We ran r2SCAN on the (101) facet of tetragonal Ag₄PdCa₅ in P4/mmm, no. 123 (film thickness 14.1 Å) and found that its calculated band gap is 0.00 eV.
We ran HSE06 on the (110) facet of tetragonal ZrYN₂ in P4/mmm, no. 123 (film thickness 7.0 Å) and found that its calculated band gap is 0.00 eV.
We ran mBEEF on the (11-20) surface of ScAl2 in P6/mmm (6.7 Å film) and found that its calculated band gap is 0.00 eV. In experiments on bulk ScAl2 (C15 (Cu2Mg type), Fd-3m), the band gap is 0 eV (a metal, no gap).
We ran HSE06 on orthorhombic Rh₅LuLaB₄ in Fmm2, no. 42 and found that its calculated band gap is 0.00 eV.
When tetragonal SnGe₄C in I-4m2, no. 119 is calculated with HISS, the calculated band gap is 0.00 eV.
When the (101) surface of TiAu2 in I4/mmm (12.7 Å film) is calculated with PBEsol, the calculated band gap is 0.00 eV.
When the (100) facet of tetragonal Al₃CuRu₂ in P4/nmm, no. 129 (film thickness 8.5 Å) is calculated with HSE06, the calculated band gap is 0.00 eV.
We ran HISS on Mn2Ge in P63/mmc and found that its calculated band gap is 0.00 eV.
We ran r2SCAN on the (010) facet of monoclinic CoCeC₂ in Cc, no. 9 (film thickness 5.2 Å) and found that its calculated band gap is 0.17 eV.
We ran r2SCAN on Sc4IrRh3Pt4Zn4 in P-43m and found that its calculated band gap is 0.00 eV.
When the (110) facet of tetragonal CuPd₂Sc₃ in P4/mmm, no. 123 (film thickness 9.2 Å) is calculated with HSE06, the calculated band gap is 0.00 eV.
When MgZnNa4Si2Se8 in Amm2 is calculated with PBEsol, the calculated band gap is 1.08 eV.
We ran HISS on monoclinic Sn₂NbSe₆ in C2/m, no. 12 and found that its calculated band gap is 0.00 eV.
When hexagonal Al₃AuY₃Ge₂ in P-62m, no. 189 is calculated with HSE06, the calculated band gap is 0.00 eV.
When the (001) facet of orthorhombic RbSb in P2₁2₁2₁, no. 19 (film thickness 12.7 Å) is calculated with PBEsol, the calculated band gap is 0.83 eV. When bulk RbSb (P212121) is measured, the band gap is 0.88 eV.
We ran HSE06+D3(BJ) on monoclinic ordered ZrSe₀.₅Te₀.₇₅S₀.₇₅ in Cm, no. 8 and found that its calculated band gap is 0.44 eV.
We ran HISS on triclinic NbS₂F₂ in P-1, no. 2 and found that its calculated band gap is 3.23 eV.
When tetragonal Zn₅Cu₄Rh in P4/mmm, no. 123 is calculated with HSEsol, the calculated band gap is 0.00 eV.
We ran LDA on the (010) facet of orthorhombic PdPt₄Zr in Cmcm, no. 63 (film thickness 11.9 Å) and found that its calculated band gap is 0.00 eV.
When a 2D slab of triclinic CuC₄NH₃I in P-1, no. 2 (1L) is calculated with mBEEF, the calculated band gap is 0.79 eV. In experiments on bulk CuC4NH3I (P-1), the band gap is 2.28 eV (powder, diffuse reflectance).
When a 2D slab of tetragonal CoMnS₂ in P-4m2, no. 115 (1L) is calculated with r2SCAN+D3(BJ), the calculated band gap is 0.00 eV.
We ran HSE06 on a (11-20) film of TiMoC (about 8 Å thick) and found that its calculated band gap is 0.00 eV.
We ran rVV10 on hexagonal ZrHfGe in P-62m, no. 189 and found that its calculated band gap is 0.00 eV.
When tetragonal Pt₈Mo in I4/mmm, no. 139 is calculated with SCAN+rVV10, the calculated band gap is 0.00 eV.